DFT results

1. Sn<sub>2</sub>Ge<sub>4</sub>SeTe<sub>5</sub> in #156: PBEsol atomic volume 27.0 Å^3/atom
2. alpha-cadmium(II) sulfate: LDA atomic volume 11.6 Å^3/atom; vs lab value: volume = 12.12 Å³/atom (diffraction)
3. InZnSc<sub>2</sub> in #123: rMS-RPBEl atomic volume 20.8 Å^3/atom
4. PbB2GeO6 in R-3: HSE06 atomic volume 11.1 Å^3/atom
5. plumbous oxide in #62: LDA (remark: doubtful) atomic volume 17.7 Å^3/atom; vs lab value: PbO (P4/nmm): volume = 19.64 Å³/atom (2 K, diffraction)
6. Rh<sub>2</sub>Sc<sub>3</sub>Mg<sub>3</sub> in #189: optB88-vdW atomic volume 19.7 Å^3/atom
7. Cd5MgS4Se2 in Pmm2: PBEsol atomic volume 25.4 Å^3/atom
8. Zn<sub>3</sub>Mg<sub>3</sub>GeS<sub>8</sub> in #12: SevenNet-0 (machine-learned potential) atomic volume 18.3 Å^3/atom
9. Zn<sub>5</sub>Mg<sub>2</sub>S<sub>5</sub>Te<sub>2</sub> in #160: PET-OMat-S (machine-learned potential) atomic volume 23.6 Å^3/atom
10. MgGeN2 in R3m: PBEsol atomic volume 12.0 Å^3/atom
11. PbHgSn2Se4 in C2/m: HISS+SOC atomic volume 26.8 Å^3/atom
12. selenium disulphide in #5: rev-vdW-DF2 (remark: doubtful: it relaxed to a cell whose proportions differ from the given one's by over 8%) atomic volume 24.3 Å^3/atom